Calculated properties

orthorhombic Ag2HgSnTe4 (Fmm2)
functional: OFR2
average volume per atom: 33.0 Å³/atom

monoclinic Sc6AlN7 (C2/m)
functional: r2SCAN+D3(BJ)
average volume per atom: 10.9 Å³/atom

tetragonal Cs2LiAgCl4 (P4mm)
functional: MACE-MPA-0 (machine-learned potential)
average volume per atom: 31.9 Å³/atom

monoclinic Y2Ga2Se (C2/m)
functional: DFT-PBEsol
average volume per atom: 21.5 Å³/atom

tetragonal Mn4FeCo3Al4 (I4mm)
functional: DFT-PBEsol
average volume per atom: 11.3 Å³/atom

Sr2IrPtSi2 (P-4m2)
functional: DFT-r2SCAN
average volume per atom: 24.6 Å³/atom

tetragonal PdTeI (P4_2/mmc)
functional: SevenNet-0 (machine-learned potential)
average volume per atom: 32.1 Å³/atom

orthorhombic KNaPdSe2 (Cmc2_1)
functional: PET-OMAD-S (machine-learned potential)
average volume per atom: 24.6 Å³/atom

orthorhombic Ba3Cu2O5 (Immm)
functional: DFT-r2SCAN
average volume per atom: 16.2 Å³/atom

monoclinic Mo2As3 (P2_1/m)
functional: DFT-r2SCAN
average volume per atom: 18.1 Å³/atom

Ta8Ga (Immm)
functional: DFT-PBEsol
average volume per atom: 17.4 Å³/atom

orthorhombic DySI (Pmmn)
functional: PET-OMat-S+D3(BJ) (machine-learned potential)
remark: not the ground state
average volume per atom: 33.0 Å³/atom

tetragonal Na2ZnSnS4 (I-42m)
functional: PET-MAD-S 1.6 (machine-learned potential)
average volume per atom: 24.8 Å³/atom

monoclinic Hf2TiPtS8 (P2/m)
functional: rev-vdW-DF2
average volume per atom: 20.5 Å³/atom

orthorhombic Ba6Au2Al (Fmmm)
functional: PET-OMAD-S (machine-learned potential)
average volume per atom: 40.3 Å³/atom

tetragonal FePd3 (I4/mmm)
functional: DFT-PBEsol
average volume per atom: 14.0 Å³/atom

triclinic LaCoN3 (P-1)
functional: DFT-PBEsol
average volume per atom: 15.0 Å³/atom

MgY2Ag (P4/mmm)
functional: DFT-PBEsol
average volume per atom: 24.5 Å³/atom

MgPd2As (Cmcm)
functional: DFT-PBEsol
average volume per atom: 16.1 Å³/atom

monoclinic ordered Ba0.875Ca0.125Pb2 (Pm)
functional: DFT-HSE06
average volume per atom: 37.8 Å³/atom

tetragonal Co4AgAl5 (P4/mmm)
functional: DFT-r2SCAN
average volume per atom: 12.2 Å³/atom

tetragonal Sc3RuPt2 (P4/mmm)
functional: DFT-r2SCAN
average volume per atom: 17.1 Å³/atom

Ta2SbO7F (Cmmm)
functional: DFT (LDA)
average volume per atom: 11.9 Å³/atom

tetragonal Ca2ZnN2 (I4/mmm)
functional: vdW-DF-C09
average volume per atom: 15.7 Å³/atom
experimental value: volume = 16.26 Å³/atom (diffraction)